DFT results

According to GFN1-xTB (tight binding), TaMo3S8 [P-6m2] (remark: doubtful: it relaxed to a cell whose proportions differ from the given one's by over 8%) has a volume of 17.6 Å³ per atom.
At the PBE+D3(BJ) level, LiSbNF [R3m, #160] shows an electron band mass of 0.71 m₀.
At the PBEsol level, YScInN$_{3}$ [Imm2, #44] shows an electron band mass of 0.38 m₀.
According to r2SCAN, ScInN2 [P4/mmm] (remark: doubtful) has a harmonic average of the effective mass of holes over crystal directions of 0.532 m₀.
According to LDA, M'-YTaO4 [P2/c] (-1.5% biaxial strain in the (001) plane) has a strain energy per atom of 5.333 meV per atom and an average in-plane stress (tensile positive) of -4.978 GPa.
According to PBE0@PBE, BiTaF$_{8}$ [Cmmm, #65] (at 1.5 GPa) has a calculated VBM–CBM gap of 5.70 eV.
Experimentally, SnS2 (CdI2 type, P-3m1) has a smallest direct gap of 2.88 eV (single crystal, forbidden direct transitions, optical absorption). At the PBE level, SnS2 [I-42d] shows a calculated minimum vertical band gap of 1.902 eV.
According to PBEsol, BaAl$_{2}$ZrO$_{6}$ [P4/mmm, #123] (at 10 GPa) has a relative volume change of -4.395 %.
At the HSE06@PBE level, GaBNP [P-6m2] (-1% biaxial strain in the (0001) plane) shows a calculated VBM–CBM gap of 1.29 eV.
According to SevenNet-l3i5 (machine-learned potential), BaAl2TiO6 [R32] (at 4 GPa) has a volume of 10.7 Å³ per atom.
At the rSCAN level, Bi$_{2}$RuAlO$_{6}$ [R$\bar{3}$, #148] shows a calculated VBM–CBM gap of 0.00 eV.
At the PBEsol level, PbBiFeTiO$_{6}$ [Imm2, #44] ((001) in-plane biaxial strain of +3%) shows a volume of 13.2 Å³ per atom.
According to LDA, Au$_{2}$PbSnS$_{5}$ [P3m1, #156] has a heat of formation of -0.24 eV per atom.
According to PBE, Ba2AuSbS4 [Pmmm] (at 1.5 GPa) (remark: doubtful: it relaxed to a cell whose proportions differ from the given one's by over 8%) has an average DOS within approximately ±0.2 eV of the Fermi level of 0.115 states/eV per atom.
According to PBE, PtNi$_{3}$Ge$_{4}$ [P4/mmm, #123] has a volume of 14.1 Å³ per atom.
At the PBE level, Ti$_{3}$VSi$_{8}$ [C222, #21] ((001) in-plane biaxial strain of +2%) shows an average DOS within approximately ±0.4 eV of the Fermi level of 0.361 states/eV per atom.
According to PBE, AgIn [P4/mmm] (+1% biaxial strain in the (100) plane) (remark: without LO-TO splitting) has a highest Γ-point phonon frequency of 122 cm^-1.
At the PBEsol level, BaSrTiSnO$_{6}$ [F$\bar{4}$3m, #216] (lattice fixed to that of BaSrZrSnO$_{6}$) shows a nearest-neighbor distance averaged over all atoms of 2.204 angstrom and a mean distance between the titanium site and the 6 closest atoms of 2.011 angstrom.
At the PBE level, CoPt$_{3}$GeSi$_{3}$ [Pm, #6] (at 8 GPa) shows an average DOS within approximately ±0.2 eV of the Fermi level of 0.282 states/eV per atom.
At the PBEsol level, ZnWO3 [R-3c] (+1.5% uniaxial strain along [11-20]) shows a calculated VBM–CBM gap of 0.00 eV.
Experiment gives unstrained CeO2 (cubic fluorite, Fm-3m) a smallest direct gap of 3.27 eV (powder, UV-vis absorption). At the r2SCAN0 level, ceria (cerium dioxide) ((111) in-plane biaxial strain of -2%) shows a calculated minimum vertical band gap of 4.871 eV.
At the PBE level, Sc2InAlN4 [C2/m] shows a volume of 11.2 Å³ per atom.
At the PET-OMAD-S (machine-learned potential) level, AlZn [P$\bar{6}$m2, #187] shows a volume of 15.6 Å³ per atom.
At the r2SCAN+D3(BJ) level, BiSe [F-43m] shows an average DOS within approximately ±0.2 eV of the Fermi level of 0.706 states/eV per atom and a mean carrier speed at the Fermi energy of 6.485 10⁵ m/s.